Simulation summary

SrI₂·6H₂O (space group P321) was studied in r2SCAN+rVV10 shifted to the HSE06 gap, where its refractive index perpendicular to the c axis at 589 nm equals 1.73 and its n (E ∥ c, λ = 589 nm) equals 1.67. Measurements on it find a refractive index of 1.649 (powder, at 589 nm, in the basal plane, grain immersion in white light) and a refractive index of 1.632 (powder, at 589 nm, along c, grain immersion in white light).
Within r2SCAN shifted to the HSE06 gap, HfCdSiO₅ (space group C2/c) is found to have a n(589 nm) at 7° from the a axis of 1.85, a refractive index at 589 nm approximately along c* of 1.88 and a real part of the refractive index for E ∥ b at 589 nm of 1.90.